{"compound": "wurtzite CdTe", "space_group": "P63mc", "system": "(10-10) surface, 16.2 Å film", "method": "PBE", "electron affinity [eV]": 4.21, "experiment": "CdTe (F-43m): electron affinity = 4.28 eV"}
{"compound": "θ-Al2O3", "space_group": "C2/m", "system": "(110) surface, 5.7 Å film", "method": "PBE+D3(BJ)", "remark": "doubtful: it includes the strain energy of another functional's geometry", "surface energy [J/m²]": 1.83, "experiment": "Al2O3 (phase not stated): mean surface energy = 0.905 J/m² (face)"}
{"compound": "LaTaO4", "space_group": "Cmc21", "system": "N substituting for O (site 3 of 4), 1 in 16", "method": "PBE", "substitution energy [eV]": 5.58}
{"compound": "orthorhombic TiSi", "space_group": "Cmmm", "system": "(100) face, film 5.4 angstroms in thickness", "method": "r2SCAN+rVV10", "remark": "doubtful: it includes the strain energy of another functional's geometry", "surface energy [J/m²]": 1.85}
{"compound": "orthorhombic AlGa2InP4", "space_group": "Amm2", "method": "PBEsol", "computed widest gap near the Fermi level [eV]": 1.056, "computed gap between filled and empty levels [eV]": 1.056}
{"compound": "NaSrPbLaTi4O12", "space_group": "P-42m", "method": "HSE06", "remark": "doubtful: it includes the strain energy of another functional's geometry", "energy of mixing from NaSr2LaTi4O12 and NaPb2LaTi4O12 in the P-42m structure [meV/atom]": 1.753}
{"compound": "trigonal GaScN2", "space_group": "P3m1", "system": "neutral v_N defect (next to 3 Ga and 1 Sc), 36-atom cell, chemical potentials of the pure elements", "method": "PET-OMat-S (machine-learned potential)", "formation energy [eV]": 2.47}
{"compound": "rhombohedral Al4GaAs5", "space_group": "R3m", "system": "(11-20) face, film 4.1 angstroms in thickness", "method": "LDA", "ionization potential [eV]": 5.63}
{"compound": "rock-salt TiN", "method": "r²SCAN", "volume [Å³ per atom]": 9.5, "experiment": "volume = 9.51 Å³/atom (diffraction)"}
{"compound": "α-PbO", "system": "sheet, 4L", "method": "PBE", "ionization potential [eV]": 4.13}
{"compound": "FeNi", "system": "(001) film, parent-cubic {311} orientation, thickness of about 8 Å, with replacement of the outermost iron by manganese", "method": "LDA (VWN)", "density of states within about 0.2 eV of the Fermi level [states/eV per atom]": 1.055, "spin polarisation near the Fermi level [%]": -24.96, "largest spin moment on one atom [μB]": 3.382}
{"compound": "orthorhombic LaSbO4", "space_group": "Pbcn", "system": "(100) face, film 8.1 angstroms in thickness", "method": "PBE+D3", "surface energy [J/m²]": 1.35}
{"compound": "NbS2I2", "system": "sheet", "method": "MS2", "ionization potential [eV]": 5.74}
{"compound": "orthorhombic NiCo3B2", "space_group": "Fmm2", "system": "(110) face, film 5.4 angstroms in thickness", "method": "PBE", "density of states within about 0.2 eV of the Fermi level [states/eV per atom]": 1.084, "spin polarisation near the Fermi level [%]": -57.17, "largest spin moment on one atom [μB]": 1.649}
{"compound": "orthorhombic Pd2CoTi3Ge3", "space_group": "Amm2", "method": "PBE", "remark": "without LO-TO splitting", "highest zone-center phonon frequency [cm⁻¹]": 275}
{"compound": "Na2HPO4", "space_group": "P21", "system": "N substituting for O (site 4 of 4), 1 in 16", "method": "SevenNet-l3i5 (machine-learned potential)", "substitution energy [eV]": 5.15}